[AM05] SnAl5Pd3Ru3 in Cmm2: electronic density of states near the Fermi level (within about 0.4 eV) = 0.262 states/eV per atom
[MACE-MPA-0 (machine-learned potential)] BaCsP in P4/nmm: enthalpy of formation = -0.66 eV atom⁻¹
[HSE06] α-NiMoO4 in C2/m, +0.8% biaxial strain in the (100) plane: magnetization M = 0.33 μB per atom
[MACE-MPA-0 (machine-learned potential)] BiMoF6 in R-3: frequency of the lowest Γ-point optical mode (negative values denote imaginary frequencies) = 89.28 1/cm
[r²SCAN+rVV10] CoNi3 in I4/mmm: electronic density of states near the Fermi level (within about 0.2 eV) = 0.968 states/eV per atom, electron spin polarization in an energy window around E_F = -71.54 %, max. atomic spin moment m_s = 1.976 Bohr magnetons [lab value: CoNi3 (alloy, Fm-3m): ordered moment 1.9 μB (for Co, neutron diffuse scattering)]
[HSE06] Cd2TeSO8 in P-4m2: calculated direct band gap = 3.919 eV
[LAK] GaIr2Fe in Fm-3m, at 6 GPa: electronic density of states near the Fermi level (within about 0.2 eV) = 0.506 states/eV per atom, mean Fermi speed = 3.418 10⁵ m/s, electron spin polarization in an energy window around E_F = -12.25 %, max. atomic spin moment m_s = 3.484 Bohr magnetons
[HSE06] CuCo in P-3m1: magnetization M = 0.99 μB per atom
[r2SCAN] Mg2SbN3 in C2/c: cell volume per atom = 12.7 Å³/atom
[TPSS] Cu3FeF7 in Cmmm (remark: doubtful: the cells may be in different spin or electronic states, so their differences needn't come from the stated change): electronic density of states near the Fermi level (within about 0.4 eV) = 0.557 states/eV per atom, electron spin polarization in an energy window around E_F = -91.17 %, max. atomic spin moment m_s = 4.022 Bohr magnetons
[optPBE-vdW] B1 strontium oxide: cell volume per atom = 17.6 Å³/atom [lab value: volume 17.19 Å³/atom (298 K, diffraction)]
[r2SCAN] Cu6CoNb2Ti in P4mm: electronic density of states near the Fermi level (within about 0.2 eV) = 0.760 states/eV per atom
[MACE-MPA-0 (machine-learned potential)] Hf2W2N3 in Imm2: bulk modulus B = 261 GPa
[MACE-MPA-0 (machine-learned potential)] PSeO in I4/mmm (remark: without LO-TO splitting): highest Γ-point phonon frequency = 411 1/cm
[PBEsol] Ru2ScSb2 in I4/mmm: electronic density of states near the Fermi level (within about 0.2 eV) = 0.548 states/eV per atom
[PBEsol+DMFT] AgCuCo6 in Pmm2: largest persistent d-electron local moment in the paramagnet = 1.368 Bohr magnetons, highest instantaneous on-site magnetic moment of the d electrons = 1.780 Bohr magnetons, quasiparticle mass renormalization = 3.501